First-principles data

| Formula | Space group | Case | experimental value | Theory | Calculated energy band gap [eV] |
|---|---|---|---|---|---|
| Ca2Bi2O7 | Imma | - | - | DFT (PBEsol) | 0.50 |
| Ag3TeSe4 | Pmn21 | - | - | DFT (PBEsol) | 0.00 |
| AuKS3 (001) surface | C2/c | slab thickness = 3.4 Å | - | r²SCAN+D3(BJ)-ATM | 2.54 |
| SnPb4Se2Te3 (010) surface | C2/m | slab thickness = 4.4 Å | - | HISS | 1.90 |
| Al2WV3C2 (11-20) surface | P3m1 | slab thickness = 4.4 Å | - | hybrid DFT (HSE06) | 0.00 |
| Ga3Pt2Mg4 | - | (100) film, ≈14-Å-thick layer, indices in the ordered crystal's lattice basis | - | SCAN+rVV10 | 0.00 |
| Pd2AsTe | - | (11-20) film, about 8 Å thick, with sulfur in place of the outermost tellurium | - | TM | 0.00 |
| ordered Ga0.5Al0.5As (11-20) surface | P-3m1 | slab thickness = 7.5 Å | - | hybrid DFT (HSE06) | 0.00 |
| W3S7O2 | Cmmm | - | - | hybrid DFT (HSE06) | 0.00 |
| Al3CuNi | - | (11-20) film, about 8 Å thick, with cobalt in place of the outermost aluminum | - | DFT (PBEsol) | 0.00 |
| GaCuSrSi2 (100) surface | I-4m2 | slab thickness = 4.3 Å | - | hybrid DFT (HSE06) | 0.00 |
| C3NH5Br | P-1 | sheet, 2 layers | - | HSE06+D3 | 4.95 |
| Fe3Co5 | P3m1 | (11-20) surface, 6.1 Å film | - | DFT (r2SCAN) | 0.00 |
| ordered In0.2Ga0.8P0.8Sb0.2 | Cm | - | - | DFT (PBEsol) | 0.62 |
| 4H-lead(II) iodide | - | sheet, 1L nanosheet | PbI2 (P63mc): optical gap = 2.58 eV (nanostructure, 3 layers, 3 nm, 4 K, exciton photoluminescence peak wavelength) | r²SCAN+D3(BJ) | 2.97 |
| Al3Pt2Rh | - | (110) film, about 8 Å thick, with titanium in place of the outermost aluminum | - | hybrid DFT (HSE06) | 0.00 |
| IrB3 (11-20) surface | P63/mmc | slab thickness = 4.4 Å | - | hybrid DFT (HSE06) | 0.00 |
| ordered Ta1.5Nb1.5In | I4mm | - | - | DFT (LDA) | 0.00 |
| In3Se2 | Fdd2 | (100) surface, 9.1 Å film | - | HSEsol | 0.00 |
| RuW4Ta5 | P4/mmm | - | - | HSE12s | 0.00 |
| Cu3PdPt2 (110) surface | P4/mmm | slab thickness = 5.8 Å | - | hybrid DFT (HSE06) | 0.00 |
| wurtzite CdO | P63mc | - | CdO (Fm-3m): band gap = 0.84 eV (100 K, thermoreflectance) | HSEsol | 1.00 |
| ZnPd2Sc3 (110) surface | P4/mmm | slab thickness = 9.3 Å | - | r²SCAN+SOC | 0.00 |
| Al6Ga2Co (10-10) surface | P-62m | slab thickness = 5.9 Å | - | DFT (PBEsol) | 0.00 |
| Y2PtAl | P4/mmm | - | - | DFT (PBEsol) | 0.00 |
| RbCl2F | P4/mmm | (110) surface, 16.8 Å film | - | hybrid DFT (HSE06) | 4.20 |
| ordered Cd0.25Zn0.75Se0.25Te0.75 | Cm | - | - | hybrid DFT (HSE06) | 1.76 |
| CsKNaI3 | C2/m | - | - | hybrid DFT (HSE06) | 4.57 |
| Ir2YP2 | P4/nmm | - | - | hybrid DFT (HSE06) | 0.00 |
| Al2Ta3C (001) surface | P4132 | slab thickness = 8.8 Å | - | MS1 | 0.00 |
| GaZn2Co2 | P4/mbm | - | - | PBEsol+DMFT | 0.00 |
| InSnBr3 | R3c | (11-20) surface, 15.9 Å film | - | hybrid DFT (HSE06) | 2.59 |